First-principles data

Calculations on KLaHf2O6 (I-42m) (-1.5% uniaxial strain along [001]) with HSE06@PBE yield a computed smallest direct gap of 5.939 eV.

With HSEsol, we obtain for α-cristobalite SiO2 (P41212) (+1.2% biaxial strain in the (001) plane) a computed smallest direct gap of 7.307 eV. As measured, unstrained SiO2 (P42/mnm) has an optical gap of 8.75 eV (single crystal, 290 K, optical absorption threshold).